{"compound": "K2NaNbSe4", "system": "(100) film, about 12 Å thick (on the ordered crystal's own axes), with Te for the outermost Se", "method": "TM", "conduction band minimum below the vacuum level [eV]": 4.21}
{"compound": "CuIrS2", "space_group": "P2/m", "method": "DFT-HSE06", "ΔE_f [eV/atom]": -0.43}
{"compound": "BaPtSi3", "space_group": "I4mm", "system": "(100) surface, 4.4 Å film", "method": "DFT-PBEsol", "D(E) averaged from about 0.2 eV below to about 0.2 eV above E_F [states/eV per atom]": 0.574}
{"compound": "TaSn2PtSe8", "space_group": "Pm", "method": "r2SCAN+rVV10", "D(E) averaged from about 0.4 eV below to about 0.4 eV above E_F [states/eV per atom]": 0.218}
{"compound": "CuTa5", "space_group": "C2/m, No. 12", "method": "DFT-r2SCAN", "min. internuclear distance [Å]": 2.779}
{"compound": "Ni3RhCa2Sb4", "space_group": "P-4m2, No. 115", "method": "DFT-r2SCAN", "D(E) averaged from about 0.4 eV below to about 0.4 eV above E_F [states/eV per atom]": 0.576}
{"compound": "ZnKB3O6", "space_group": "P-1, No. 2", "system": "point defect Bi(Zn), 1 in 4", "method": "DD-RSH-CAM", "remark": "doubtful", "calculated largest energy gap near the Fermi level [eV]": 4.255}
{"compound": "Ru4VSc3", "space_group": "P4/mmm, No. 123", "method": "mBEEF", "D(E) averaged from about 0.4 eV below to about 0.4 eV above E_F [states/eV per atom]": 0.509}
{"compound": "ZnMg3O4", "space_group": "Imm2, No. 44", "system": "(100)-oriented surface, 7.0 Å film", "method": "DFT-r2SCAN", "valence band maximum below the vacuum level [eV]": 5.28}
{"compound": "NiHfGe", "space_group": "P6_3mc, No. 186", "system": "(10-10)-oriented surface, 3.5 Å film", "method": "DFT-r2SCAN", "D(E) averaged from about 0.2 eV below to about 0.2 eV above E_F [states/eV per atom]": 1.356}
{"compound": "Pb2SeTe", "space_group": "P2/m, No. 10", "system": "(110)-oriented surface, 3.8 Å film", "method": "DFT-HSE06", "calculated energy gap [eV]": 0.85, "measured": "bulk PbSe0.5Te0.5 (alloy, Fm-3m): band gap 0.3 eV (300 K, optical gap)"}
{"compound": "Eu", "space_group": "P63/mmc", "system": "(10-11) surface, 11.6 Å film", "method": "DFT-r2SCAN", "remark": "doubtful: it includes the strain energy of another functional's geometry", "E_surf [J/m^2]": 0.55}
{"compound": "wurtz-stannite HgCu2SiS4", "system": "point defect Zn(Hg), 1 in 4", "method": "MS0", "remark": "doubtful: it includes the strain energy of another functional's geometry", "substitutional energy [eV]": -1.23}
{"compound": "A15 Ta3Au", "space_group": "Pm-3n", "system": "Lu substituting for Au, 1 in 8", "method": "r2SCAN+SOC", "D(E) averaged from about 0.4 eV below to about 0.4 eV above E_F [states/eV per atom]": 0.981}
{"compound": "InNH5OF4", "space_group": "P-1, No. 2", "system": "neutral point defect v(H) (site 2 of 5), 24-atom cell, from the pure elements", "method": "DFT (LDA)", "formation energy [eV]": 4.11}
{"compound": "SnTaSe4", "space_group": "C2/m, No. 12", "system": "nanosheet, 2 layers", "method": "DFT (LDA)", "D(E) averaged from about 0.2 eV below to about 0.2 eV above E_F [states/eV per atom]": 0.425}
{"compound": "Sr2AlNbO6", "space_group": "Fm-3m", "system": "Y substituting for Sr, 1 in 8", "method": "HLE16", "calculated largest energy gap near the Fermi level [eV]": 3.278, "calculated electronic gap between occupied and empty levels [eV]": 0.000}
{"compound": "Pt4Zr3Sb4", "space_group": "I-42m, No. 121", "system": "neutral point defect v(Sb) (8-fold site), 33-atom cell", "method": "DFT-PBEsol", "remark": "doubtful", "total magnetic moment per cell [μ_B]": 0.404, "largest single-site spin moment (m_max) [μ_B]": 0.036}
{"compound": "CoRh4V4", "space_group": "I4/mmm, No. 139", "method": "DFT-PBEsol", "elastic stiffness coefficient c33 [GPa]": 324.9, "elastic stiffness coefficient c44 [GPa]": 146.8, "Poisson's ratio ν_H in the Hill approximation": 0.377}
{"compound": "Al2VTi4C3", "space_group": "R-3m, No. 166", "system": "point defect B(C) (next to 3 Ti and 3 V), 1 in 12", "method": "r2SCAN+D3(BJ)-ATM", "substitutional energy [eV]": 1.07}
{"compound": "NiPd2Co2", "space_group": "R3m, No. 160", "system": "(11-20)-oriented surface, 5.2 Å film", "method": "DFT-HSE06", "remark": "doubtful: it includes the strain energy of another functional's geometry", "E_surf [J/m^2]": 1.38}
{"compound": "Ga4AuAgPt2", "space_group": "Pm, No. 6", "method": "optPBE-vdW", "ΔE_f [eV/atom]": -0.38}
{"compound": "KMoPO5Cl", "space_group": "P4/nmm", "system": "Si substituting for P, 1 in 4", "method": "HISS", "remark": "doubtful: the result may have an error that comes from the set-up or the analysis", "largest single-site spin moment (m_max) [μ_B]": 0.399}
{"compound": "TaNb2W8", "space_group": "C2/m", "system": "(110) surface, 9.3 Å film", "method": "DFT-r2SCAN", "E_surf [J/m^2]": 3.90}
{"compound": "Ga4PtRu3", "space_group": "R-3m, No. 166", "system": "neutral point defect v(Ga) (8-fold site), 32-atom cell, from the pure elements", "method": "r2SCAN+SOC", "remark": "doubtful: it includes the strain energy of another functional's geometry", "formation energy [eV]": 2.52}
{"compound": "BiLaRb2S4", "space_group": "P2/m, No. 10", "system": "neutral point defect Bi(La), 32-atom cell", "method": "DD-r2SCANH", "calculated largest energy gap near the Fermi level [eV]": 3.092, "calculated electronic gap between occupied and empty levels [eV]": 3.092}
{"compound": "KNaLiNiO2", "space_group": "I-4m2", "method": "DFT-PBEsol", "net magnetic moment μ [μB per atom]": 0.17}
{"compound": "Au4Ag3In2", "system": "(001) film, about 8 Å thick (on the ordered crystal's own axes)", "method": "DFT-PBEsol", "remark": "doubtful", "D(E) averaged from about 0.2 eV below to about 0.2 eV above E_F [states/eV per atom]": 0.386}
{"compound": "Al2Ag2Ba", "space_group": "I4/mmm, No. 139", "method": "mBEEF", "remark": "doubtful: it includes the strain energy of another functional's geometry", "ΔE_f [eV/atom]": -0.30}
{"compound": "Ge8S3Se3Te2", "space_group": "Cm, No. 8", "system": "nanosheet, 2 layers", "method": "DFT-HSE06", "calculated energy gap [eV]": 1.34}
{"compound": "HfTe4", "space_group": "P4/mcc, No. 124", "system": "(110)-oriented surface, 18.4 Å film", "method": "vdW-DF-cx", "remark": "doubtful: it includes the strain energy of another functional's geometry", "E_surf [J/m^2]": 0.35}
{"compound": "ZrS", "space_group": "P4/nmm", "system": "Mg substituting for Zr, 1 in 16", "method": "DFT-r2SCAN", "D(E) averaged from about 0.4 eV below to about 0.4 eV above E_F [states/eV per atom]": 0.515}